DFT results

Crystal & Space group & Method & Calculated smallest direct gap [eV] & experiment \\
\hline
Mg2Si & Fm-3m & HSE06 & 2.57 & smallest direct gap = 2.17 eV (roughly, at 77 K, by reflectivity) \\
CeLu2MgN4 & Cmmm & HSE06 & 1.89 & - \\
tetragonal LaBiOSeS & P4/nmm, #129 & HSE06 & 1.06 & band gap = 0.5 eV (polycrystal, diffuse reflectance) \\
rhombohedral NiTeO3 & R-3, #148 & HSE06 & 3.74 & - \\
orthorhombic barium hafnium rhenium nitride (Ba2HfReN5) & Pnma, #62 & r2SCAN & 1.33 & - \\
Fe2Se3 & Cmc21 & HSE06 & 1.52 & - \\
orthorhombic BeCN2 & Pna21, #33 & r²SCAN+rVV10 & 6.16 & - \\
monoclinic palladium gallium oxide (PdGa2O5) & C2/m, #12 & r²SCAN+rVV10 & 2.10 & - \\
monoclinic strontium tin niobium nitride (SrSnNbN3) & P21/c, #14 & r²SCAN+rVV10 & 0.65 & - \\
triclinic Sr2YPSe6 & P-1, #2 & r2SCAN & 1.95 & - \\
tetragonal rubidium beryllium antimonide (RbBeSb) & I4/mmm, #139 & r2SCAN & 1.26 & - \\
monoclinic Mg3Si4(BF4)6F16 & C2, #5 & HSE06 & 10.35 & - \\